Computed values

r²SCAN run on paramontroseite VO2 (#62) finished: mean atomic volume = 10.5 Å3/atom; vs measured: volume = 11.21 Å³/atom (diffraction)
GGA-PBEsol run on MgLaNdCoCd (#47), 1 + 1 superlattice finished: average distance from Nd to its 2 nearest neighbors = 2.483 Å
r²SCAN run on Pb3SnSe2S2 (#25), 1 + 1 superlattice finished: theoretical band gap Eg = 0.51 eV
r²SCAN run on Cd2ZnHgS4 (#6), 1 + 1 superlattice finished: CBM effective mass = 0.12 m₀
r²SCAN run on Ti2ZnO (Cmcm) finished: formation energy = -1.48 eV per atom
MACE-MPA-0 (machine-learned potential) run on Sc4IrNi2Zn (R-3m) finished: formation energy = -0.61 eV per atom
PET-MAD-S 1.6 (machine-learned potential) run on BeCu2SiS4 (#38) finished: compression modulus = 85 GPa
MACE-MPA-0 (machine-learned potential) run on Mo2AsP (#25), 1 + 1 superlattice finished: GH = 122.5 GPa, Young's modulus E in the Hill approximation = 308.4 GPa, Poisson's ratio (Hill) = 0.258, isotropic aggregate VP = 6.751 km/s, aggregate shear-wave velocity VS = 3.854 km/s, Debye temperature ΘD from the average sound velocity = 517.2 K
WC run on BaGaSb (#156) (remark: doubtful: it includes the strain energy of another functional's geometry) finished: formation energy = -0.71 eV per atom
HSE run on CsRbKCu3AsP (#160), 2 + 2 superlattice finished: mean atomic volume = 28.1 Å3/atom
GGA-PBEsol run on CsRbH2Te2 (#11), 2 + 2 superlattice finished: theoretical band gap Eg = 2.31 eV
PET-MAD-S 1.6 (machine-learned potential) run on InAl2NAsP (Pm), 1 + 1 superlattice finished: Debye temperature ΘD from the average sound velocity = 409.3 K
r²SCAN+D3(BJ) run on BiSeCl (#186) finished: ρ = 6.025 g/cm^3, ⟨dNN⟩ = 2.866 Å, cell parameter a = 4.099 Å, lattice constant c = 12.25 Å, average distance from Cl to its 3 nearest neighbors = 2.935 Å
SevenNet-l3i5 (machine-learned potential) run on ZrSnS2TeSe (#9), 1 + 1 superlattice finished: Debye temperature ΘD from the average sound velocity = 181.4 K
AM05 run on Sc3Ru2Fe (#123) finished: magnetic moment per atom = 0.25 μ_B/atom
r²SCAN run on AgAlGaS3Br (#8), 1 + 1 superlattice finished: formation energy = -0.93 eV per atom